r2SCAN+rVV10 gives Cs₂Ag₂SrBr₆ (C2/m, monoclinic) a calculated least direct gap of 3.17 eV. hybrid DFT (HSE06) predicts that V₄O₃F₉ (P1, triclinic) has a calculated least direct gap of 2.36 eV. hybrid DFT (HSE06) gives GaAlS3 (P21/m) a calculated least direct gap of 3.07 eV and a calculated band gap with spin-orbit coupling of 2.68 eV. hybrid DFT (HSE06) gives NaMg2V3O10 (P-1) a calculated least direct gap of 4.49 eV and a calculated band gap with spin-orbit coupling of 4.44 eV. r2SCAN+U predicts that Na₂CuCdF₆ (P2₁/c, monoclinic) has a calculated least direct gap of 2.91 eV. hybrid DFT (HSE06) predicts that LaAg3Cl6 (R-3) has a calculated least direct gap of 4.61 eV and a calculated band gap with spin-orbit coupling of 4.51 eV. hybrid DFT (HSE06) predicts that LiEuCu₂F₈ (I422, tetragonal) has a calculated least direct gap of 4.16 eV. hybrid DFT (HSE06) gives K2Co3S4 (Fmmm) a calculated least direct gap of 2.79 eV. hybrid DFT (HSE06) predicts that CsNaVSe3 (Cmcm) has a calculated least direct gap of 1.50 eV. hybrid DFT (HSE06) gives Pa₂O₄S (R3̄m, rhombohedral) a calculated least direct gap of 2.56 eV, a calculated band gap with spin-orbit coupling of 2.08 eV and a calculated least direct gap with spin-orbit coupling of 2.22 eV. hybrid DFT (HSE06) gives Tl₂In₂TeSe₃ (Fmm2, orthorhombic) a calculated least direct gap of 1.01 eV, a calculated band gap with spin-orbit coupling of 0.80 eV and a calculated least direct gap with spin-orbit coupling of 0.80 eV. DFT (r2SCAN) gives GaN (P42/mnm) a calculated least direct gap of 2.34 eV. In experiments on GaN (P63mc), the band gap is 3.3 eV (298 K). hybrid DFT (HSE06) gives C₃₂H₃₂CuN₂O₁₀ (P1̄, triclinic) a calculated least direct gap of 3.00 eV. r2SCAN+rVV10 predicts that CdF₂·H₂O (Cmc2₁, orthorhombic) has a calculated least direct gap of 4.18 eV. hybrid DFT (HSE06) predicts that inverse trirutile Cr₂WO₆ has a calculated least direct gap of 3.08 eV and a calculated band gap with spin-orbit coupling of 2.81 eV. hybrid DFT (HSE06) predicts that Cs₄RhO₅ (I4, tetragonal) has a calculated least direct gap of 2.16 eV. hybrid DFT (HSE06) predicts that NiTiMoO₆ (P4₂nm, tetragonal) has a calculated least direct gap of 2.66 eV. hybrid DFT (HSE06) gives Os₂OBr₈ (C2/m, monoclinic) a calculated least direct gap of 1.19 eV. hybrid DFT (HSE06) predicts that CoH₂Br₂ (C2/m, monoclinic) has a calculated least direct gap of 4.00 eV. hybrid DFT (HSE06) gives lanthanum oxyiodide (P4/nmm, tetragonal) a calculated least direct gap of 4.59 eV, a calculated band gap with spin-orbit coupling of 4.24 eV and a calculated least direct gap with spin-orbit coupling of 4.24 eV. When it is measured, the band gap is 4.82 eV (powder, diffuse reflectance). hybrid DFT (HSE06) gives MgHgCl2 (R-3m) a calculated least direct gap of 2.56 eV, a calculated band gap with spin-orbit coupling of 1.89 eV and a calculated least direct gap with spin-orbit coupling of 2.43 eV. r2SCAN+rVV10 gives Mn₂Ga₂S₅ (P3̄m1, trigonal) a calculated least direct gap of 1.02 eV. Experiment gives it a smallest direct gap of 1.92 eV (powder, diffuse reflectance). hybrid DFT (HSE06) predicts that CsNaV2Cl8 (R-3) has a calculated least direct gap of 3.54 eV. hybrid DFT (HSE06) gives Na₂Rh₂TiO₆ (C2/m, monoclinic) a calculated least direct gap of 3.34 eV and a calculated band gap with spin-orbit coupling of 3.16 eV.